Calculated properties

compound & space group & case & method & result & measured \\
\hline
HfK$_{2}$Se$_{3}$ & Cmcm, No. 63 & - & PBE & average volume per atom 33 Å³/atom & - \\
vacancy-ordered layered perovskite Bi$_{2}$Cs$_{3}$Br$_{9}$ & - & - & DD-r²SCANH with spin-orbit coupling & calculated VBM–CBM gap 3.1 eV & optical gap 2.46 eV (layered vacancy-ordered perovskite, powder, UV-vis reflectance) \\
NiPa$_{2}$P$_{2}$ & P6$_{3}$/mmc, No. 194 & - & r2SCAN & enthalpy of formation -1.3 eV per atom & - \\
IrPSe & P2$_{1}$3, No. 198 & - & an optimally tuned hybrid (PBE-based, with a spin-orbit correction) & calculated E$_{g}$,dir − E$_{g}$,fund (OT hybrid functional) 0.52 eV & - \\
AuRb & Fm$\bar{3}$m, No. 225 & - & HSEsol & net magnetization 0.0 μ_B/atom & - \\
CrAgSe$_{2}$ & Fd$\bar{3}$m, No. 227 & - & r2SCAN & maximum local magnetic moment 3.06 μB; saturation magnetisation μ_0M_s 0.44 T; min(E$_{non}$-FM) − E$_{FM}$ 6 meV per magnetic atom & CrAgSe2 (R3m): ordered moment 2.7 μB (for Cr, neutron diffraction); CrAgSe2 (hexagonal delafossite-type, polar R3m): saturation moment per atom 0.7 μB (single crystal, in a saturating field, pulsed-field magnetization) \\
Mn2Fe3Ge2 & R3m & - & PBE & enthalpy of formation -0.1 eV per atom & - \\
ZrNb4Be2Si & I4/mcm & - & r2SCAN & D$_{calc}$ 6.74 g/cm^3; energy above the lowest-energy combination of other phases 113 meV per atom; cohesive energy (E$_{coh}$) 5.74 eV per atom; density of states at the Fermi level 0.97 per eV per atom & - \\
TaHfAlO$_{6}$ & Fdd2, No. 43 & - & PBE & enthalpy of formation -3.1 eV per atom & - \\
Hf3GeO8 & Pca21 & compare: mixture & PBEsol against the same mixture & PBEsol energy relative to the mixture of competing phases 37 meV per atom & - \\
AgBS3 & P21/c & - & r2SCAN & average volume per atom 20 Å³/atom & - \\
NaCrTiO4 & P2/m & - & LDA & net magnetization 0.0 μ_B/atom & - \\
CoTaB$_{2}$ & Pnma, No. 62 & ISPIN = 1 & r2SCAN & enthalpy of formation -0.6 eV per atom & - \\
defect chalcopyrite Ga$_{2}$HgS$_{4}$ & - & - & DD-RSH-CAM with spin-orbit coupling & calculated bandgap difference (lowest direct − fundamental, DD-RSH-CAM) 0.00 eV & - \\
SnSc$_{2}$Rb$_{2}$Se$_{5}$ & P2$_{1}$/m, No. 11 & gap: HSE06, wavelength: 589, thickness: 500 & r²SCAN+rVV10 with independent particles and HSE06's gap, where absorption reaches 1 per μm & absorption onset (α = 1 μm⁻¹) 1.70 eV & - \\
BeMo$_{2}$O$_{16}$P$_{4}$ & P$\bar{4}$2$_{1}$c, No. 114 & - & r²SCAN+U & D$_{calc}$ 2.52 g/cm^3; energy above the lowest-energy combination of other phases 47 meV per atom & - \\